| formula | space group | system | method | volume [Å³ per atom] | experimental value |
|---|---|---|---|---|---|
| Cs₃IrF₆ | P1̄ | - | r2SCAN meta-GGA | 21.0 | - |
| Co₂PtCu | P4/nmm | - | r2SCAN meta-GGA | 12.2 | - |
| TlPb2O2Cl3 | C2/m | - | r2SCAN+rVV10 | 22.5 | - |
| rhombohedral KNbO3 | R3m | - | r2SCAN meta-GGA | 13.0 | KNbO3 (P4mm): volume = 12.98 Å³/atom (diffraction) |
| MnGaGe | P4/nmm | - | r2SCAN meta-GGA | 16.2 | - |
| KSrLaF₆ | Imm2 | - | r2SCAN meta-GGA | 16.8 | - |
| Ra₂ThO₄ | Pbam | - | r2SCAN meta-GGA | 20.5 | - |
| BiOF | P4̄3m | - | DFT (PBEsol) | 15.0 | BiOF (P4/nmm): volume = 14.66 Å³/atom (diffraction) |
| LaNi₃CuZn | P2/m | - | r2SCAN meta-GGA | 14.8 | - |
| Na2SnSe3 | Cc | - | r2SCAN+rVV10 | 30.0 | - |
| Ca₄AuSi₃ | Amm2 | - | r2SCAN meta-GGA | 24.5 | - |
| AuSbTe | C2/c | - | r2SCAN+rVV10 | 27.2 | - |
| Sc₂Pt | Pnma | - | r2SCAN meta-GGA | 20.3 | volume = 20.24 Å³/atom (diffraction) |
| TlCoS₂ | R3̄m | - | r2SCAN+rVV10 | 18.4 | - |
| Sr₂BeBr₆ | C2 | - | r2SCAN+rVV10 | 30.2 | - |
| β-Mg3As2 | P-3m1 | - | r2SCAN meta-GGA | 21.2 | Mg3As2 (Pn-3m): volume = 22.70 Å³/atom (diffraction) |
| LuCdO(BO₃) | Pnma | - | r2SCAN meta-GGA | 12.2 | - |
| Na₃LiMo₂O₈ | C2/c | - | r2SCAN meta-GGA | 13.0 | - |
| YSnF₇ | P2₁/c | - | r2SCAN meta-GGA | 14.5 | YSnF7 (P21): volume = 14.43 Å³/atom (293 K, diffraction) |
| NaSr₈N₄I₅ | P3̄m1 | - | r2SCAN+rVV10 | 27.0 | - |
| RbLuS₂ | R3̄m | - | r2SCAN+rVV10 | 25.7 | volume = 26.25 Å³/atom (293 K, diffraction) |
| C15b HfNi₅ | - | - | r2SCAN meta-GGA | 12.1 | - |
| Sr₃Sn₄Se₇ | C2 | - | r2SCAN meta-GGA | 29.6 | - |
| ThTc₂Si₂ | I4/mmm | - | r2SCAN meta-GGA | 17.8 | - |
| YOs2RhB2 | Cmmm | no spin | r2SCAN meta-GGA | 13.2 | - |
| LiTiPtAl | F4̄3m | - | r2SCAN+rVV10 | 14.2 | - |
| LaNiGa₂ | Cmcm | - | DFT (PBEsol) | 18.7 | - |
| La₅P₄Se | Immm | - | r2SCAN+rVV10 | 27.7 | - |
| Sr2Ca9O11 | P-1 | - | r2SCAN meta-GGA | 14.4 | - |
| Tb₂Mg₃Ni₃ | Cmmm | - | DFT (PBEsol) | 19.3 | - |
| LaNiGe | P4/nmm | - | r2SCAN meta-GGA | 21.0 | - |
| wulfenite (PbMoO₄) | I4₁/a | - | r2SCAN+rVV10 | 14.7 | volume = 14.88 Å³/atom (diffraction) |